First-principles data

Task: estimate the r²SCAN+D4 result for trigonal selenium (No. 154) (biaxially strained by +1.6% in the (10-10) plane, cell otherwise fixed).
Answer: calculated smallest direct gap 1.163 eV
When unstrained Se (P3221) is measured, the smallest direct gap is 1.95 eV (at an unstated temperature).

Q: What does DFT-PBEsol give for Li₃O₃Sb (No. 217)?
A: The volume is 11.2 Å³/atom.

Q: What does r²SCAN+rVV10 give for barium magnesium niobate (No. 164)?
A: The hole mass (harmonic mean over directions) is 1.299 m_e.

Task: estimate the DFT-PBE result for Ta2Nb4C3 (C2/m) (C2/m order with 50% unlike pairs).
Answer: density of states within about 0.2 eV of the Fermi level 0.330 states/eV per atom

Q: What does DFT-PBE give for AgAl₅S₈ (No. 216)?
A: The density is 3.134 g/cm³, the mean distance to the nearest neighbour is 2.362 Å, the lattice constant a is 10.19 Å and the mean distance from the Ag site to its 4 nearest neighbours is 2.414 Å.
In the lab, Ag0.5Al2.5S4 (alloy, spinel, Fd-3m) shows a density of 3.26 g/cm³ (X-ray density).

Task: estimate the PET-OMat-S (machine-learned potential) result for C₂GePb (No. 115) (+1% uniaxial strain parallel to [110]).
Answer: lowest optical phonon at the zone centre (negative if imaginary) 130.9 cm⁻¹

Q: What does DFT-PBEsol give for Mn₃Ni₂Pt₃ (No. 99) (remark: not the ground state)?
A: The formation energy is -0.03 eV/atom.

Task: estimate the DFT-PBE result for manganese titanate-I ((0001) biaxial strain, ε = -3%).
Answer: largest spin moment on one atom 3.758 μB
Experimentally, unstrained MnTiO3 (R-3) has an ordered moment of 4.55 μB (powder, for Mn, 4.2 K, neutron diffraction).

Task: estimate the RPBE result for SrC2-II (C2/c).
Answer: volume 20.5 Å³/atom
When it is measured, the volume is 19.25 Å³/atom (diffraction).

Q: What does DFT-PBEsol give for N₄TaTi₂W (No. 156) ((0001) biaxial strain, ε = +1.5%)?
A: The calculated band gap is 0.00 eV.

Task: estimate the PBE+D3(BJ) result for an atomically thin sheet of boron antimonide.
Answer: ionization potential 4.49 eV

Task: estimate the PET-OMat-S+D3(BJ) (machine-learned potential) result for ordered ZrS₁.₂₅Se₀.₇₅ (No. 156).
Answer: bulk modulus 40 GPa

Q: What does DFT-PBE give for AgLa₂PbSb₄ (No. 115)?
A: The density of states within about 0.2 eV of the Fermi level is 0.358 states/eV per atom.

Q: What does DFT-PBEsol give for CdN₂Si (No. 160) ((0001) biaxial strain, ε = +1%)?
A: The lowest optical phonon at the zone centre (negative if imaginary) is 116.7 cm⁻¹.

Q: What does DFT-PBE give for lanthanum monotelluride (No. 225) (in the unit cell of CeTe)?
A: The density of states within about 0.2 eV of the Fermi level is 0.630 states/eV per atom and the mean Fermi velocity is 6.912 10⁵ m/s.

Task: estimate the DFT-PBEsol result for lithium hydrosulfide (No. 40) (+6.75% shear deformation between [001] and [010]).
Answer: lowest optical phonon at the zone centre (negative if imaginary) -126.5 cm⁻¹, mean electronic relative permittivity 3.291 and long-wavelength refractive index (mean over directions) 1.814

Task: estimate the DFT-r2SCAN result for Cd₃SSe₂ (No. 146) ((0001) biaxial strain, ε = +2%).
Answer: strain normal to the (0001) plane -1.852 %

Task: estimate the DFT (LDA) result for GeO₂Zn (No. 12) (under an applied pressure of 3 GPa).
Answer: volume 10.9 Å³/atom

Task: estimate the DFT-PBEsol result for Al4P3As (R3m) (+1% uniaxial strain along [11-20]).
Answer: volume 21.2 Å³/atom

Q: What does AM05 give for ordered CuIn₀.₅Al₀.₅O₂ (No. 12) ((001) biaxial strain, ε = -1%)?
A: The calculated band gap is 1.02 eV.

Q: What does DFT-r2SCAN give for Pt3Al (Pm-3m) (on the lattice of Pt3Ni)?
A: The density of states within about 0.2 eV of the Fermi level is 0.623 states/eV per atom and the mean Fermi velocity is 4.076 10⁵ m/s.

Q: What does PET-OMat-S (machine-learned potential) give for Br₃RbZr (No. 194)?
A: The formation energy is -1.51 eV/atom.

Q: What does DFT-PBEsol give for LuLaPCl (R3m) (on the lattice of LuYPCl)?
A: The density of states within about 0.2 eV of the Fermi level is 0.430 states/eV per atom and the mean Fermi velocity is 5.642 10⁵ m/s.

Q: What does DFT-HSE06 give for GaAlAs2 (P3m1)?
A: The calculated band gap is 1.84 eV.

Task: estimate the DFT-PBEsol result for ordered CuIn₀.₇₅Al₀.₂₅O₂ (No. 10) (+1% uniaxial strain parallel to [001]).
Answer: electron effective mass 0.49 m_e

Q: What does PET-OMat-S (machine-learned potential) give for TaRu3 (P63/mmc)?
A: The formation energy is -0.17 eV/atom.

Task: estimate the DFT-PBEsol result for ordered Hf₀.₂Zr₀.₈O₂ (No. 139) (biaxially strained by -2.25% in the (001) plane, cell otherwise fixed).
Answer: calculated smallest direct gap 3.655 eV

Task: estimate the DFT-PBEsol result for ordered FeSe₀.₇₅Te₀.₂₅ (No. 25).
Answer: volume 15.4 Å³/atom

Q: What does rev-vdW-DF2 give for rock-salt HfN (Fm-3m)?
A: The density of states within about 0.2 eV of the Fermi level is 0.310 states/eV per atom and the mean Fermi velocity is 10.73 10⁵ m/s.

Task: estimate the DFT-PBEsol result for an atomically thin sheet of MoSe₄V (in the unit cell of MoVS₄).
Answer: mean distance to the nearest neighbour 2.449 Å, height between the outermost atoms 3.441 Å and mean distance from the Se site to its 3 nearest neighbours 2.471 Å

Q: What does MACE-MPA-0 (machine-learned potential) give for Ag₅Ba (No. 191) (remark: without LO-TO splitting)?
A: The highest zone-center phonon is 140 cm-1.

Q: What does PBE0@PBE give for tantalum pentoxide (No. 65)?
A: The calculated band gap is 4.64 eV.
In experiments on Ta2O5 (phase not stated), the band gap is 3.9 eV.